Simulation summary

compound & symmetry & system & method & remark & result & experiment \\
\hline
tetragonal TiRu4Zn2Ge & P4/mmm, no. 123 & - & GGA-PBEsol & without LO-TO splitting & highest-frequency Γ mode without LO–TO splitting 269 cm⁻¹ & - \\
cubic sodium hexafluoroniobate(V) & Fm-3m, no. 225 & - & N12 & - & E_form -3.21 eV/atom & - \\
cubic Ni4In5Sn3 & P-43m, no. 215 & - & MACE-MPA-0 (machine-learned potential) & - & speed of sound (shear waves, polycrystal) 2.164 km s⁻¹; Debye characteristic temperature from elastic data 263.6 K & - \\
triclinic Ba3SrN4Br2 & P1, no. 1 & lattice fixed to that of Ba3SrN4I2 & r²SCAN & without LO-TO splitting & highest-frequency Γ mode without LO–TO splitting 1258 cm⁻¹ & - \\
tetragonal YCo2NiB & P4/mmm, no. 123 & - & BLYP & - & volume 13.0 A^3/atom & - \\
orthorhombic rubidium tantalate & Cmmm, no. 65 & - & MS2 & doubtful: it includes the strain energy of another functional's geometry & E_form -2.69 eV/atom & - \\
tetragonal Sc4Zr2In2ON & I4/mmm, no. 139 & - & MACE-MPA-0 (machine-learned potential) & - & E_form -1.27 eV/atom & - \\
Zn2CdO3 & Immm & - & r²SCAN & - & lowest Γ-point phonon frequency excluding acoustic modes (imaginary reported as negative) -96.65 cm⁻¹; mean electronic dielectric constant ε∞ 5.198; n∞ (orientational average) 2.280 & - \\
orthorhombic ordered GaAs0.8Sb0.2 & Imm2, no. 44 & - & r²SCAN & - & me* 0.04 m0 & - \\
trigonal MgBeSbH & P3m1, no. 156 & - & MN15-L & - & mean density of states in a window of roughly ±0.2 eV centred on EF 0.104 states/eV per atom & - \\
orthorhombic dititanium nitride & Pmmn, no. 59 & - & HSE & - & mean density of states in a window of roughly ±0.2 eV centred on EF 0.514 states/eV per atom & - \\
tetragonal Ta3Pt4 & I4/mmm, no. 139 & - & r²SCAN & - & volume 16.5 A^3/atom & - \\
monoclinic Sr4P2ClBr & P2/m, no. 10 & - & GAM & without LO-TO splitting & highest-frequency Γ mode without LO–TO splitting 264 cm⁻¹ & - \\
TaPd2Ni & P4/mmm & -2.4% biaxial strain in the (001) plane & DFT-LDA & - & volume 13.5 A^3/atom & - \\
M-type lutetium orthotantalate & C2/c, no. 15 & biaxially strained by -1.6% in the (001) plane & r²SCAN+SOC & - & E_strain 5.260 meV per atom; mean in-plane stress σ∥ (positive = tensile) -4.580 GPa & - \\
monoclinic SrCaSc2P2O2 & Pm, no. 6 & - & DFT-LDA & - & volume 21.4 A^3/atom & - \\
cubic aluminium monotelluride & Fm-3m, no. 225 & - & LAK & - & mean density of states in a window of roughly ±0.4 eV centred on EF 0.359 states/eV per atom & - \\
tetragonal Cs2MgH4 & I4/mmm, no. 139 & - & GGA-PBEsol & - & volume 18.7 A^3/atom & Cs2MgH4 (Pnma): volume = 23.59 Å³/atom (diffraction) \\
trigonal CaGaPO & P3m1, no. 156 & - & HSE & - & theoretical band gap Eg 2.65 eV & - \\
tetragonal Cs4RbCuO2Te & P4/mmm, no. 123 & - & r²SCAN & doubtful & mh* (harmonic average over directions) 2.402 m0 & - \\
monoclinic In2Ga & C2/m, no. 12 & - & optB86b-vdW & doubtful: it includes the strain energy of another functional's geometry & E_form 0.04 eV/atom & - \\
orthorhombic Fe2Co & Cmmm, no. 65 & - & LDA (VWN) & - & mean density of states in a window of roughly ±0.2 eV centred on EF 0.578 states/eV per atom; DOS spin polarization near EF -17.96 %; maximum local spin moment 2.628 μ_B & - \\
trigonal Ga5Al3N7Sb & P3m1, no. 156 & - & MACE-MPA-0 (machine-learned potential) & - & elastic constant C44 34.54 GPa; VRH Poisson's ratio 0.296; aggregate compressional wave velocity VP 5.721 km s⁻¹; speed of sound (shear waves, polycrystal) 3.079 km s⁻¹; Debye characteristic temperature from elastic data 436.0 K & - \\
monoclinic Ti7MnGe4 & C2/m, no. 12 & - & r²SCAN & without LO-TO splitting & highest-frequency Γ mode without LO–TO splitting 371 cm⁻¹ & - \\
cubic MgZrRu4 & F-43m, no. 216 & - & DFT-LDA & - & volume 15.4 A^3/atom & - \\
tetragonal AgCd2InS4 & I-42m, no. 121 & biaxially strained by -1.5% in the (001) plane & GGA-PBEsol & - & lowest Γ-point phonon frequency excluding acoustic modes (imaginary reported as negative) 42.10 cm⁻¹ & - \\
chalcopyrite silver gallium diselenide & I-42d, no. 122 & uniaxial [110] strain of +1.6% & r²SCAN & - & volume 25.0 A^3/atom & unstrained AgGaSe2 (I-42d): volume = 24.42 Å³/atom (diffraction) \\
trigonal ZrSn2S4Se2 & P3m1, no. 156 & under an applied pressure of 2 GPa & r²SCAN+D3(BJ) & without LO-TO splitting & highest-frequency Γ mode without LO–TO splitting 358 cm⁻¹ & - \\
cubic MnFeNiGa & F-43m, no. 216 & - & PBEsol+SOC & - & total magnetic moment per atom 1.00 μB per atom & saturation moment per atom = 0.8625 μB (5 K, SQUID magnetometry) \\
monoclinic CdGeAsSb & Cc, no. 9 & - & TM & doubtful: it includes the strain energy of another functional's geometry & E_form 0.05 eV/atom & - \\
rhombohedral magnesium germanium nitride & R3m, no. 160 & uniaxial [0001] strain of +0.5% & rev-vdW-DF2 & - & E_strain 0.240 meV per atom; applied uniaxial stress (σ > 0 for tension) 1.394 GPa & - \\
hexagonal TiMoAl & P63/mmc, no. 194 & lattice fixed to that of TiNbAl & r²SCAN & - & mean nearest-neighbour distance 2.682 Å; average Mo-site bond length (14 nearest neighbors) 2.951 Å & - \\